Calculated properties

HSE06+SOC run on AsS2 (P21) finished: intrinsic S at T = 900 K (DOS scattering model) = -544 μV/K
r2SCAN run on tetragonal HfZr₃Pt₂ (P4mm) finished: Vzz at the Hf nucleus = 12.2 ×10²¹ V/m², magnitude of e²qQ/h at the Hf site = 995 MHz, highest NQR transition frequency for Hf = 213 MHz
r2SCAN+rVV10 with HSE06 band edges run on Bi₂Te₂Se (0001) covered by ceria (111) (remark: this method missed its lab check) finished: Ec(CeO₂) - Ec(Bi₂Te₂Se) = 1.28 eV
r2SCAN run on tetragonal YbNi₂Si₂ (I4/mmm) finished: CIE a* = 4
HSE06+SOC run on Ba3Bi2MgO9 (P-3m1) finished: intrinsic S at T = 600 K (DOS scattering model) = -543 μV/K, intrinsic S at T = 900 K (DOS scattering model) = -333 μV/K
r2SCAN+SOC run on VFeCoRh (I-4m2) finished: magnetocrystalline anisotropy constant = 0.31 MJ/m³, MAE = 0.032 meV per magnetic atom, magnetic anisotropy field HK = 1.0 T, magnetic hardness parameter = 0.80, theoretical (BH)_max = 118 kJ/m³
r2SCAN+SOC run on ZnMnN (Cm) finished: orbital moment of Mn with magnetisation in the [0.58 0 1] direction = -0.004 μ_B, Mn orbital moment for magnetization along the b axis = 0.001 μ_B
r2SCAN run on wurtz-stannite Cu₂HgSiS₄ finished: magnitude of e²qQ/h at the Hg site = 69.9 MHz, highest NQR transition frequency for Hg = 36.4 MHz, Si quadrupolar asymmetry parameter ηQ = 0.42
r2SCAN+rVV10 run on trigonal Tl₄Au₆S₅ (P31m), Au-197 Mossbauer data finished: nuclear quadrupole splitting of Au = -5.43 mm/s, Vzz at the Au nucleus = -51.0 ×10²¹ V/m², Au quadrupolar asymmetry parameter ηQ = 0.16
r2SCAN run on orthorhombic CaMg₄Ir (Pmma) finished: Vzz at the Ir nucleus = -7.54 ×10²¹ V/m², Ir quadrupolar asymmetry parameter ηQ = 0.16
r2SCAN+rVV10 run on niobium arsenide (001) deposited on ruthenium diantimonide (101) (remark: this method failed a lab check: work of separation) finished: work of separation W_sep = 1.81 J m⁻²
r2SCAN+rVV10 run on monoclinic Ba₈SbP₄ (C2/m) finished: shortest Ba–P distance = 3.07 angstrom, shortest Ba–Sb distance = 3.50 angstrom
r2SCAN+U run on rhombohedral Ba₃NiO₄ (R-3) finished: band gap pressure coefficient = -18.8 meV/GPa, computed band gap volume deformation potential = 1.43 eV, computed rate of change of the minimum vertical gap with the natural logarithm of volume = 1.42 eV, normalized volume derivative of the magnetic moment, (V/M)(dM/dV) = 0.06, bulk modulus under hydrostatic loading = 75.9 GPa
r2SCAN run on orthorhombic TaIrZn₂ (Pmmn), Ir-193 Mossbauer data finished: nuclear quadrupole splitting of Ir = -3.27 mm/s, Vzz at the Ir nucleus = -20.9 ×10²¹ V/m², Ir quadrupolar asymmetry parameter ηQ = 0.32
r2SCAN run on rhombohedral La₂Ir₃Ge (R-3m) finished: Vzz at the Ir nucleus = 18.9 ×10²¹ V/m², Ir quadrupolar asymmetry parameter ηQ = 0.71
HSE06 run on melt-quenched amorphous O-In-Ga-Zn (14.3 at.% In, 14.3 at.% Ga and 14.3 at.% Zn, balance O), substitutional Nb on the Zn site (remark: this method failed its lab check; a learned potential made the glass; only 2 of 6 sites gave a value) finished: σ[ε(+3/+2)] over sites, level referenced to the VBM = 0.29 eV, σ[ε(+2/+1)] over sites, level referenced to the VBM = 0.52 eV
r2SCAN run on triclinic Pd₂Ag₅Au₂ (P-1) finished: Vzz at the Au nucleus = 3.28 ×10²¹ V/m², Au quadrupolar asymmetry parameter ηQ = 0.44
r2SCAN+SOC run on monoclinic CoRuIr₃ (C2/m) finished: magnetocrystalline anisotropy constant = 0.29 MJ/m³, MAE = 0.12 meV per magnetic atom, magnetic anisotropy field HK = 1.8 T, magnetic hardness parameter = 1.47, theoretical (BH)_max = 34 kJ/m³
r2SCAN with HSE06 band edges run on orthorhombic Ba₂Nb₂O₇ (Cmc2₁), missing O atom, Wyck. 4a, frac. coords. 0 0.3 0.21 (remark: further charges may be stable) finished: N_unpaired (q = 0) = 2
r2SCAN with HSE06 band edges run on monoclinic WO₃ (P2₁/c), substitutional H on the O site, 4e site (0.04, 0.54, 0.28) (remark: further charges may be stable) finished: transition level ε(1+/0) measured from the VBM = 3.07 eV, transition level ε(1+/0) measured down from the CBM = 0.02 eV
G0W0@r2SCAN run on orthorhombic Ag₂GeS₃ (Cmc2₁), based on the r2SCAN crystal structure finished: computed VBM–CBM gap = 1.9 eV; vs observed: band gap = 2.04 eV (powder, UV-vis diffuse reflectance)
r2SCAN run on orthorhombic Sc₂Pd₅Au (Pbam) finished: Vzz at the Au nucleus = -15.7 ×10²¹ V/m², Au quadrupolar asymmetry parameter ηQ = 0.02, magnitude of e²qQ/h at the Au site = 207 MHz, highest NQR transition frequency for Au = 104 MHz
r2SCAN+SOC run on hexagonal ZnWN₂ (P6₃mc), p-type carriers (remark: The undoped crystal's own electrons and holes change the coefficient by 10 μV/K or more up to 10¹⁹ per cm³ at 300 K, up to 10²⁰ at 600 K and up to 10²⁰ at 900 K, and the second set's often at heavier doping and lower temperature too. Those values, of which some even have their sign reversed, hang on the overlap, and on giving electrons and holes the same relaxation time. r2SCAN can close a real gap. HSE06 gives these bands a gap of 0.35 eV) finished: Seebeck coefficient at 900 K and a carrier concentration of 1e+20 cm⁻³ = 2 μV/K
r2SCAN+rVV10 shifted to the HSE06 gap run on triclinic C₁₅H₆BrF₄N (P-1) finished: V-number = 4.5